The point defect P_{As} in InAsS₄ [I4̄, #82] (1 in 5) was studied in hybrid DFT (HSE06), where its calculated widest DOS gap near the Fermi level E_F equals 3.112 eV and its calculated E_LUMO − E_HOMO equals 3.112 eV. The point defect Sb_{Te} (next to 3 Sc) in BaScCuTe₃ (barium scandium copper telluride) [P2₁/m, #11] (1 in 18) was studied in hybrid DFT (HSE06), where its calculated widest DOS gap near the Fermi level E_F equals 0.749 eV and its calculated E_LUMO − E_HOMO equals 0.000 eV. Within hybrid DFT (HSE06), Zr substituting for Sn in alpha-SnS [Pnma] (1 in 16) is found to have a calculated widest DOS gap near the Fermi level E_F of 0.806 eV and a calculated E_LUMO − E_HOMO of 0.000 eV. Experimentally, undoped SnS (orthorhombic, Pnma) has a band gap of 1.08 eV. KBaSb (potassium barium antimonide) [P31m, #157] was studied in DFT (PBEsol), where its calculated widest DOS gap near the Fermi level E_F equals 0.593 eV and its calculated E_LUMO − E_HOMO equals 0.593 eV. ZrTi₂Sn₂S₁₀ (zirconium titanium tin sulfide) [P3m1, #156] was studied in r2SCAN+D3(BJ), where its calculated widest DOS gap near the Fermi level E_F equals 0.679 eV and its calculated E_LUMO − E_HOMO equals 0.679 eV. Within hybrid DFT (HSE06), B₃P₂Sb [P3m1, #156] is found to have a calculated widest DOS gap near the Fermi level E_F of 0.619 eV and a calculated E_LUMO − E_HOMO of 0.619 eV. The point defect Al_{Ga} (site 3 of 4) in Ga₄TeSe₃ [Pmn2₁, #31] (1 in 16) was studied in rVV10, where its calculated widest DOS gap near the Fermi level E_F equals 0.247 eV and its calculated E_LUMO − E_HOMO equals 0.247 eV. MgCd₃Zn₂Se₆ (magnesium cadmium zinc selenide) [P3m1, #156] was studied in DFT (PBEsol), where its calculated widest DOS gap near the Fermi level E_F equals 0.779 eV and its calculated E_LUMO − E_HOMO equals 0.779 eV. Within PBEsol0, the point defect Ca_{K} in K₂Ag₂TiSe₄ (potassium silver titanium selenide) [C222, #21] (1 in 8) is found to have a calculated widest DOS gap near the Fermi level E_F of 1.301 eV, a calculated E_LUMO − E_HOMO of 1.034 eV, a total spin magnetic moment of the cell of 1 Bohr magnetons and a maximum site-projected spin moment of 0.412 Bohr magnetons. SnPtSe₄ (tin platinum selenide) [C2/m, #12] was studied in DFT-LDA, where its calculated widest DOS gap near the Fermi level E_F equals 0.487 eV and its calculated E_LUMO − E_HOMO equals 0.487 eV. In2Al5GeSb6 [P1] (close pair) was studied in DFT (r2SCAN) (remark: doubtful), where its calculated widest DOS gap near the Fermi level E_F equals 0.859 eV. Pd substituting for Bi (site 2 of 2) in SrBi2O4 [C2/m] (1 in 8) was studied in DSH (remark: doubtful), where its calculated widest DOS gap near the Fermi level E_F equals 3.061 eV. Within DFT (PBEsol), the point defect Ba_{Cs} in CsH (cesium hydride) [P6̄m2, #187] (1 in 18) (remark: doubtful: the moment doesn't fit the electron count, so bands are partly filled on this k-mesh) is found to have a calculated widest DOS gap near the Fermi level E_F of 2.387 eV and a calculated E_LUMO − E_HOMO of 0.000 eV. When CsH (Fm-3m) is measured, the band gap is 4.4 eV (at zero pressure). Within HSE06+D3(BJ), a neutral Pb-on-Ga antisite (site 1 of 2) in Ga2PbBr6 [R3] (36-atom cell) is found to have a calculated widest DOS gap near the Fermi level E_F of 1.542 eV, a calculated E_LUMO − E_HOMO of 1.542 eV, a total spin magnetic moment of the cell of 1 Bohr magnetons and a maximum site-projected spin moment of 0.339 Bohr magnetons. Within hybrid DFT (HSE06), the point defect V_{Cd}⁰ (site 4 of 4) in Cd₄S₃Se [Pm, #6] (32-atom cell) is found to have a calculated widest DOS gap near the Fermi level E_F of 1.990 eV and a calculated E_LUMO − E_HOMO of 0.000 eV. skippenite (Bi₂Se₂Te) [R3̄m, #166] was studied in hybrid DFT (HSE06), where its calculated widest DOS gap near the Fermi level E_F equals 1.273 eV and its calculated E_LUMO − E_HOMO equals 1.273 eV. In the lab, Bi2Se2Te (alloy, R-3m) shows a band gap of 0.25 eV (ARPES at 10-80 K).